Simulation summary

Formula, Space group, Case, Functional, Result, measured
cubic perovskite CsMgCl3, Pm-3m, at 2 GPa, HSE06, computed Eg (direct) 5.969 eV, CsMgCl3 (P63/mmc) at ambient pressure: band gap = 8.5 eV
Cu2PtMn, "I4/mmm, No. 139", "uniaxially strained by +4.5% along [110], zero transverse strain", PBEsol, magnetic moment 1.03 μB per atom, -